* tetragonal Bi2O2Se (I4/mmm): PW91 (remark: doubtful: it includes the strain energy of another functional's geometry) formation enthalpy -1.0 eV per atom [observed: formation enthalpy -438 kJ/mol (give or take 0.035, at 298 K, from decomposition pressures)]
* hexagonal HgGeN2 (P-6m2): LAK (remark: doubtful: it includes the strain energy of another functional's geometry) formation enthalpy 1.5 eV per atom
* tetragonal GeBiSbSe4 (I-4m2): PBEsol formation enthalpy -0.2 eV per atom
* monoclinic K4Sb3Br3 (Cm): SCAN (remark: doubtful: it includes the strain energy of another functional's geometry) formation enthalpy -1.1 eV per atom
* orthorhombic GaB2N2P (Amm2): r2SCAN (remark: doubtful: it includes the strain energy of another functional's geometry) formation enthalpy -0.3 eV per atom
* rhombohedral LiPd4HgAl2 (R-3m): PBEsol formation enthalpy -0.7 eV per atom
* monoclinic Au4N3F3 (C2): r2SCAN formation enthalpy 0.3 eV per atom
* hexagonal BaHfNi4Al6 (P6/mmm): r2SCAN (remark: doubtful: it includes the strain energy of another functional's geometry) formation enthalpy -0.4 eV per atom